Computed values

Tl6Sr7I2 (I4/mmm) was studied in r2SCAN+rVV10, where its volume equals 34 Å³/atom. Within r2SCAN+rVV10, averaged at 300 K, CsCaI3 (cesium calcium iodide) (P63/mmc) is found to have a mean hole mass of 1.17 mₑ. Within HSE06, Ca3WO6 (P21/c) is found to have a volume of 13 Å³/atom. When it is measured, the volume is 12.91 Å³/atom (diffraction). HfGa2-type Al2Ti was studied in r2SCAN, where its share of sunlight that a flat surface absorbs equals 43 %, its plasmonic quality −ε1/ε2 at 300 nm equals 0.00, its reflectance at 300 nm equals 45 % and its transmittance of daylight through a film 10 nm thick equals 23 %. Within r2SCAN, CaZnBeN2 (P3m1) is found to have an electronic permittivity by r2SCAN of 5.89. Within HSE06, Al2SrSb2O7 (R32) is found to have a calculated least direct gap of 4.71 eV. Within r2SCAN, InRh2Sc (P4/mmm) is found to have a volume of 16 Å³/atom. Ag6K2S7 (P3) was studied in r2SCAN, where its net magnetic moment equals 0.0 μB/atom.